First-principles data

## Magnéli phase V5O9 (P-1)
HSE06 results
calculated bandgap energy: 0.77 eV
expt.: band gap 0.2 eV

## (021)-oriented triclinic Ag2BrI3 surface (P-1)
r²SCAN+rVV10 results
surface energy σ: 0.25 J m-2

## orthorhombic AsCdP (Pna21)
an optimally tuned hybrid (PBE-based, with a spin-orbit correction) results
calculated difference between the minimum direct gap and the fundamental gap with the optimally tuned hybrid functional: 0.12 eV

## hexagonal palladium niobium sulfide (PdNb3S6) (P6322)
PBEsol+DMFT at 600 K with a fixed double counting results
smaller of the magnetic-ion shares of the valence and conduction band edge states in DMFT, taken as 0 when no gap exists or a wide band sets it: 0.00 %

## D024 Pd3Ti (P63/mmc)
r2SCAN results
total magnetic moment per atom: 0.00 μB/atom

## cubic lead fluoride
the relaxation of a second structure type (r²SCAN) results
change in DFT band gap on going to the rutile structure: -0.89 eV
volume change on transformation to the rutile structure: 18.1 %

## triclinic B10Ba2O17 (P-1)
HSE06 results
calculated bandgap energy: 7.63 eV

## Nb2SbO6F (Imma)
r2SCAN results
calculated bandgap energy: 2.35 eV

## columbite manganese niobate
r2SCAN results
maximum atomic magnetic moment μ_max: 4.11 Bohr magnetons
saturation magnetisation μ_0M_s: 0.00 T
energy of the lowest non-ferromagnetic order relative to the ferromagnetic state: -3 meV per magnetic atom

## orthorhombic Mg2S2SeZn (Cmc21)
HSE06 results
calculated direct band gap: 3.81 eV

## CoRh4Si2 (R-3m)
r2SCAN results
maximum atomic magnetic moment μ_max: 2.17 Bohr magnetons
saturation magnetisation μ_0M_s: 0.00 T
Fermi-level spin polarization magnitude: 0.00 %
energy of the lowest non-ferromagnetic order relative to the ferromagnetic state: -62 meV per magnetic atom

## monoclinic sodium orthotellurate (Na6TeO6) (P21/c)
HSE06 results
calculated direct band gap: 3.87 eV

## monoclinic nickel rhodium telluride (NiRh2Te4) (C2/m), j: 0.0, double counting: fixed, bands: pbesol, kelvin: 600
PBEsol+DMFT at 600 K with J = 0 eV and a fixed double counting, paramagnetic results
DMFT spectral gap in the paramagnetic state: 0.0 eV
ratio of the DMFT effective mass to the band mass: 1.32
linear specific-heat coefficient γ (DMFT, per f.u.): 10.3 mJ/(mol K²)
largest screened local moment along one axis from paramagnetic DMFT: 0.19 Bohr magnetons
max. local √⟨m_z²⟩ (DMFT): 1.09 Bohr magnetons

## cubic potassium hexafluorohafnate (K2HfF6) (Fm-3m)
r2SCAN results
total magnetic moment per atom: 0.00 μB/atom

## GdCoAl4 (Pmma)
r2SCAN results
total magnetic moment per atom: 0.00 μB/atom

## delafossite CuFeO2 (R-3m)
r²SCAN+U results
volume per atom: 11.5 A^3/atom
expt.: volume 11.41 Å³/atom (diffraction)

## triclinic O6Sb2Sr3 (P-1)
r2SCAN results
shear modulus: 26 GPa
modulus of elasticity in tension: 66 GPa

## (100)-oriented tetragonal intermetallic MnFe7 surface (I4/mmm)
r2SCAN results
work function: 4.66 eV

## orthorhombic GaHS2 (Pna21)
r2SCAN results
bulk elastic modulus: 18 GPa

## Ba2AlH7 (C2/c)
r²SCAN+rVV10 results
energy cost of H2 loss: 0.97 eV per molecule

## SrLaNiRuO6 (Pc)
r2SCAN results
bulk elastic modulus: 162 GPa

## Ba2SrY2Cu2PtO10 (C2/m)
r2SCAN results
maximum atomic magnetic moment μ_max: 0.62 Bohr magnetons
saturation magnetisation μ_0M_s: 0.00 T
energy of the lowest non-ferromagnetic order relative to the ferromagnetic state: -4 meV per magnetic atom

## AgSn2Te3 (P-3m1)
r2SCAN results
volume per atom: 29.2 A^3/atom

## rhombohedral InS2Sb (R-3m)
HSE06 results
calculated bandgap energy: 0.00 eV

## polar corundum gallium ferrite
r2SCAN results
maximum atomic magnetic moment μ_max: 3.78 Bohr magnetons
saturation magnetisation μ_0M_s: 0.00 T
energy of the lowest non-ferromagnetic order relative to the ferromagnetic state: -222 meV per magnetic atom
expt.: FeGaO3 (Pna21): ordered moment 4.5 μB (for Fe, Fe2 site); FeGaO3 (orthorhombic Pc2_1n, Pna21): saturation moment per atom 0.09 μB (ceramic, 5 K, vibrating sample magnetometry)

## orthorhombic Hg4SSe3 (Pmn21)
r²SCAN+rVV10 results
volume per atom: 28.1 A^3/atom

## cubic scandium chromium fluoride (ScCrF6) (Fm-3m)
r2SCAN results
remark: the magnetic order is undecided
total magnetic moment per atom: 0.38 μB/atom

## BaIn2C2 (P-3m1)
r2SCAN results
bulk elastic modulus: 87 GPa

## MgNi6As4 (P-6m2)
r2SCAN results
volume per atom: 13.3 A^3/atom

## cubic intermetallic La3Cu3Bi4 (I-43d)
HSEsol results
volume per atom: 24.7 A^3/atom

## orthorhombic yttrium iron silicide (YFe4Si2) (Pnnm), no spin
r2SCAN results
volume per atom: 12.9 A^3/atom

## tetragonal intermetallic MnFe3Al4 (P4/mmm), double counting: fixed, kelvin: 600
r²SCAN+DMFT at 600 K with a fixed double counting, paramagnetic results
DMFT spectral gap in the paramagnetic state: 0.0 eV
max. local √⟨m_z²⟩ (DMFT): 2.71 Bohr magnetons